Simulation summary

Compound  Symmetry  Method  Average volume per atom [A^3/atom]  experiment
orthorhombic Ag2Te  Cmcm, No. 63  DFT (PBE)  28.2  Ag2Te (P21/c): volume 22.58 Å³/atom (295 K, diffraction)
monoclinic Mo7P12O43  C2/m, No. 12  r²SCAN+U  13.3  -